DFT results

At the DFT-HSE06 level, Pb3CdTe4 (P4/mmm) (remark: doubtful: the gap is so narrow that the bands may be crossed or inverted) shows a calculated minimum direct band gap of 1.128 eV.
At the HSEsol level, Mg6O7Zn (#139) (+2.4% biaxial strain in the (110) plane) shows a calculated minimum direct band gap of 5.082 eV.
At the DFT-HSE06 level, CdHfO3 (R-3) (on the lattice of MgHfO3) shows a calculated minimum direct band gap of 5.483 eV.
According to RS-DDH, CB4Cl6O (R3m) has a calculated minimum direct band gap of 7.073 eV.
At the DFT-HSE06 level, Li2O (Pnma) (+0.5% uniaxial strain along [010]) shows a calculated minimum direct band gap of 7.459 eV.
According to DFT-HSE06, Ba2O5Y2 (#12) has a calculated minimum direct band gap of 4.550 eV.
According to DFT-r2SCAN, Ag2AsCuS4 (#82) has a calculated minimum direct band gap of 0.597 eV.
According to TPSS, Al2Ga2In3Sb7 (#119) has a calculated minimum direct band gap of 0.223 eV.
According to HSEsol, half-Heusler AsCdLi has a calculated minimum direct band gap of 0.683 eV.
At the rVV10 level, Al2GaN3 (#129) (at 5 GPa) shows a calculated minimum direct band gap of 2.544 eV. Experimentally, Al2GaN3 (alloy, P63mc) has a band gap of 4.87 eV (film, optical transmittance and reflectance).
According to DFT-HSE06, MgPbSe2Te2Zn2 (#8) (on the lattice of PbZn2CdSe2Te2) (remark: doubtful: this method may have relaxed the cell to another structure than the given one) has a calculated minimum direct band gap of 2.327 eV.
At the DD-RSH-CAM level, AsF8MgO2V (#8) (on the lattice of MgNbVO2F8) shows a calculated minimum direct band gap of 7.978 eV.